With MACE-MPA-0 (machine-learned potential), we obtain for LuScSi2O7 (C2) (+5.4% shear strain between [010] and [001]) a strain energy E_s of 8.734 meV atom⁻¹ and a τ of 4.217 GPa. With SevenNet-l3i5+D3(BJ) (machine-learned potential), we obtain for rubidium sodium oxide (RbNaO) (No. 129) a cell volume per atom of 22.8 Å³ per atom. With GW (G0W0 from PBE), we obtain for Na2YSe2F (No. 65) a calculated smallest direct gap of 2.842 eV. Calculations on HfCoGe2Si2 (R3m) (-2% biaxial strain in the (11-20) plane) with AM05 yield a cell volume per atom of 15.6 Å³ per atom. With DFT-PBE, we obtain for GaAlNSb (P3m1) a density of electronic states g(E) within roughly 0.2 eV on either side of the Fermi level of 0.242 states/eV per atom. When Si3N4 (Fd-3m) is measured, the band gap is 4.8 eV (cubic spinel, powder, soft X-ray absorption and emission spectroscopy). With PBE0@PBE, we obtain for gamma-Si3N4 (No. 227) a calculated smallest direct gap of 5.452 eV. Calculations on tantalum tungsten telluride (TaWTe4) (No. 187) (-1% biaxial strain parallel to (0001)) with rev-vdW-DF2 yield a lattice parameter along the a axis of 3.568 angstrom, a c-axis lattice parameter of 14.04 angstrom, a crystallographic density D_x of 9.387 g/cm3, a mean NN distance of 2.764 angstrom, a minimum distance from W to its nearest neighbors of 2.743 angstrom and a longest center-to-vertex distance in the W coordination polyhedron of 2.743 angstrom. Calculations on intermetallic W3MoFe8 (No. 156) (-1% biaxial strain parallel to (10-10)) with DFT-PBE (remark: doubtful) yield a density of electronic states g(E) within roughly 0.4 eV on either side of the Fermi level of 1.181 states/eV per atom, a spin polarization around the Fermi energy of 6.95 %, a largest single-site spin moment (m_max) of 1.150 μ_B, a strain energy E_s of 3.828 meV atom⁻¹ and a mean biaxial stress (tension positive) of -4.919 GPa. Calculations on K2AlBZrO6 (No. 160) with SCAN yield a formation energy from the elements of -2.87 eV per atom. With LAK, we obtain for SnSi2CGe2 (No. 156) (remark: doubtful: it includes the strain energy of another functional's geometry) a formation energy from the elements of 0.59 eV per atom. As measured, SnO (P4/nmm) at ambient pressure has a band gap of 0.7 eV. Calculations on tin oxide (SnO) (No. 36) (at 0.5 GPa) with HSE06@PBE yield a calculated bandgap of 1.89 eV. Calculations on indium sodium oxide (InNa3O2) (No. 47) with MACE-MPA-0 (machine-learned potential) yield a G_H of 24.19 GPa, a modulus of elasticity (Hill average) of 59.08 GPa and a highest zone-center phonon frequency of the computed cell of 395.2 cm-1.